compound & space group & case & functional & average volume per atom [Å³ per atom] & measured \\
\hline
antifluorite Mg2Ge & Fm-3m & - & SCAN & 21.4 & - \\
anti-La2O3-type Mg$_{3}$Sb$_{2}$ & - & uniaxially strained by -1.5% along [11$\bar{2}$0] & r²SCAN & 26.0 & unstrained Mg3Sb2 (P-3m1): volume = 26.18 Å³/atom (diffraction) \\